When GdRhC2 in Amm2 is calculated with r2SCAN, the atomic volume is 13.7 A^3/atom. We ran vdW-DF3-opt2 on SrGa₂S₄ in I-4, No. 82 and found that its atomic volume is 23.8 A^3/atom. We ran r2SCAN on FeNi₃ in P6₃/mmc, No. 194 and found that its atomic volume is 10.8 A^3/atom. Experimentally, FeNi3 (Pm-3m) has a volume of 11.14 Å³/atom (diffraction). When Ba₃Ta₆Si₄O₂₆ in P-62m, No. 189 is calculated with r2SCAN, the atomic volume is 14.0 A^3/atom. In the lab, it shows a volume of 13.91 Å³/atom (diffraction). We ran r2SCAN+rVV10 on ScBr₃ in R-3, No. 148 and found that its atomic volume is 29.9 A^3/atom. We ran r2SCAN on Sc₅NiSi₂ in Cmcm, No. 63 and found that its atomic volume is 19.4 A^3/atom. We ran r2SCAN+rVV10 on BeTi₂N₃ in P2/m, No. 10 and found that its atomic volume is 9.1 A^3/atom. We ran r2SCAN+U on SrFe2O4 in Cmcm and found that its atomic volume is 11.5 A^3/atom. Experiment gives SrFe2O4 (P21/c) a volume of 14.32 Å³/atom (diffraction).